| Compound | Space group | Case | Method | Remark | Result | expt. |
|---|---|---|---|---|---|---|
| Ti2Ir3Ga | C2/m, #12 | - | DFT-PBEsol | - | density 14.32 g/cm³; signed distance to the hull of all other phases (positive above) 12 meV atom⁻¹; D(E_F) 0.26 per eV per atom | - |
| Pd5Cu2Ga | P4/mmm, #123 | - | DFT-r2SCAN | - | average volume per atom 13.9 A^3/atom | - |
| BiRhTi4Sn14O40 | P-1, #2 | - | r2SCANh | - | E_form -2.04 eV per atom | - |
| CaRh2O4 | Cmcm | - | DFT-PBEsol | - | average volume per atom 10.8 A^3/atom | CaRh2O4 (Pnma): volume 10.48 Å³/atom (diffraction) |
| Cs3Li2SiSe2 | P-42m | - | DFT-HSE06 | - | calculated smallest direct band-gap energy E_g,dir 2.14 eV; calculated band-gap energy (incl. SOC) 2.10 eV | - |
| Cu2RhGeSe4 (114) surface | I-42m, #121 | - | DFT-r2SCAN | - | surface energy γ 0.32 J m-2 | - |
| La4PtCu2Si3HCl | R3m, #160 | - | DFT-r2SCAN | - | density 6.50 g/cm³; cohesive energy per atom 4.94 eV per atom; D(E_F) 0.485 per eV per atom | - |
| La2Pd2Al | Immm, #71 | - | DFT-r2SCAN | - | compression modulus 82 GPa | - |
| lithium bismuthide | Pm-3m, #221 | - | DFT-HSE06 | - | E_form -0.35 eV per atom | Li3Bi (Fm-3m): formation enthalpy -232.3 kJ/mol |
| ThCo2Si2 | I4/mmm, #139 | - | DFT-r2SCAN | - | modulus of rigidity 92 GPa; Young's modulus E 231 GPa | - |
| CuIn11W12O48 | Cm, #8 | - | r2SCAN+U | - | average volume per atom 12.1 A^3/atom | - |
| CoNi4Be5 | R-3m | slab: large | RPBE | −0.91 eV on another face | energy of nitrogen adsorption with the revised Perdew–Burke–Ernzerhof (RPBE) functional -1.24 eV | - |